* trigonal Lu2Ge2O5 in P-3m1: rVV10 atomic volume 15 Å^3/atom
* orthorhombic KLaRu2O6 in Amm2, +1.5% biaxial strain in the (001) plane: GGA-PBEsol atomic volume 12 Å^3/atom
* monoclinic Pb3Zr2TiO9 in Cm, +1.5% uniaxial strain along [001]: GGA-PBE atomic volume 14 Å^3/atom
* orthorhombic BC2As in Pmm2, +1% biaxial strain in the (100) plane: GGA-PBEsol atomic volume 9 Å^3/atom
* Sn3GeS4 in Cm: rev-vdW-DF2 atomic volume 24 Å^3/atom
* hexagonal titanium(III) nitride in P63/mmc: PET-OMAD-S (machine-learned potential) atomic volume 10 Å^3/atom; vs experimental value: TiN (Fm-3m): volume 9.51 Å³/atom (diffraction)
* tetragonal SrCu2O2 in I41/amd, -2% biaxial strain in the (110) plane: rigid-ion Morse (force field) (remark: doubtful: it relaxed to a cell whose proportions differ from the given one's by over 8%) atomic volume 13 Å^3/atom
* orthorhombic SbTe2I in Pmma: WC atomic volume 35 Å^3/atom
* cubic VCoSi in F-43m, +1% uniaxial strain along [001]: PET-OMat-S+D3(BJ) (machine-learned potential) atomic volume 13 Å^3/atom; vs experimental value: unstrained VCoSi (Pnma): volume 12.23 Å³/atom (293 K, diffraction)
* tetragonal CsKAgAuCl6 in P42/mmc: GGA-PBEsol atomic volume 26 Å^3/atom
* orthorhombic TiAu3Al8 in C222: GGA-PBEsol atomic volume 17 Å^3/atom
* rhombohedral Li2HCl in R-3m, +3% uniaxial strain along [1-100]: GGA-PBEsol atomic volume 13 Å^3/atom
* monoclinic Ti2NiAl5 in P2, at 16 GPa: EAM (force field) atomic volume 14 Å^3/atom
* In2Ga3AlSb6 in P3m1: GGA-PBEsol atomic volume 31 Å^3/atom
* NiAl2 in P-3m1, +1.5% biaxial strain in the (0001) plane: r²SCAN atomic volume 14 Å^3/atom
* AlB2-type vanadium diboride in P6/mmm, at 16 GPa: r²SCAN atomic volume 7 Å^3/atom; vs experimental value: VB2 (P6/mmm) at ambient pressure: volume 7.93 Å³/atom (295 K, diffraction)